{"formula": "LaPtGe", "sg": "I41md", "experiment": "bulk modulus 144 GPa (tetragonal, non-centrosymmetric ordered alpha-ThSi2 type, 300 K, high-pressure synchrotron powder XRD)", "xc": "PBEsol", "bulk elastic modulus [GPa]": 111}
{"formula": "Cu5Tl2Te5", "sg": "Cmcm", "xc": "PBEsol", "bulk elastic modulus [GPa]": 35}